Computed values

HSE06 hybrid DFT run on β-Li3TaO4 (C2/c) finished: computed smallest direct gap = 6.29 eV; vs observed: smallest direct gap = 4.85 eV (diffuse reflectance)
r2SCAN meta-GGA run on orthorhombic trizinc diborate (Pnnm) finished: E_f = -2.04 eV/atom
DFT (PBEsol) run on monoclinic MgAs2O6 (C2/c) finished: magnetic moment = 0.00 μB/atom
r²SCAN+rVV10 run on orthorhombic AuBaAs (Cmcm) finished: magnetic moment = 0.00 μB/atom
the Bethe-Salpeter equation (on r²SCAN's bands) run on CaHgO2 (R-3m), gap: HSE06 finished: S1 exciton binding energy (BSE) = 1.057 eV, splitting between the lowest singlet and the lowest bright exciton = 587 meV, energy spacing from the lowest singlet exciton (S1) to the first nondark one = 275 meV, total oscillator strength of the lowest bright exciton = 1.98 per nm³, oscillator strength of the first bright exciton along its strongest polarization direction = 3.0 per nm³, ΔEST = 438.6 meV
DFT (PBE) run on tetragonal LaN2 (I4/mmm), without spin polarization finished: E_f = -0.82 eV/atom
r²SCAN+rVV10 run on hexagonal YHTe (P-6m2) finished: E_f = -1.37 eV/atom
r2SCAN meta-GGA run on B1 rubidium fluoride finished: self-trapping energy of the hole polaron = 1.20 eV, self-trapped hole (STH) level above Ev = 4.22 eV
DFT (PBE) run on cubic OsPa (Pm-3m) finished: mean atomic volume = 20.4 Å3/atom
r2SCAN meta-GGA run on monoclinic ZnMg2Cl6 (Cm) finished: E_f = -1.85 eV/atom
VASP (HSE06) and PyCCE run on diamond NV⁻ (cap Si, back Si, ε = (0, 0, −1)%, [¹³C] = 1%, [²⁹Si] = 10%) finished: isotropic hyperfine coupling of ¹³C at C1 = 124 MHz, nuclear memories per centre = 0.462, inhomogeneous dephasing time T2* = 2.40 µs
r2SCAN meta-GGA run on monoclinic PdP2Br2 (P21/c) finished: computed monolayer Eg,dir − Eg = 0.44 eV, ionisation energy of a free-standing layer = 5.61 eV, vacuum potential step across an isolated monolayer = 0.00 eV, computed ΔEg (free-standing 1L − bulk) = 0.38 eV, net magnetic moment per unit area of a freestanding monolayer = 0 μB per nm²
r2SCAN meta-GGA run on RhPt5Sn2 (I4mm), (103) surface finished: surface energy σ = 1.50 J/m^2
r2SCAN meta-GGA run on rhombohedral TaAsSeS (R-3m) (remark: the magnetic order is undecided) finished: magnetic moment = 0.18 μB/atom
HSE06 defect energies with mass action run on MoTe2 grown at 800 °C (anion share 0.6) with Nb at a doping level of 10^20.7 cm⁻³ (remark: an upper limit) finished: log10(compensating charge concentration [cm^-3]) = 12
r²SCAN+rVV10 run on tetragonal Ce2N2Te (I4/mmm) finished: density = 7.19 g/cm³, E_hull (compound itself excluded from the hull) = -178 meV per atom, cohesive energy per atom = 5.98 eV/atom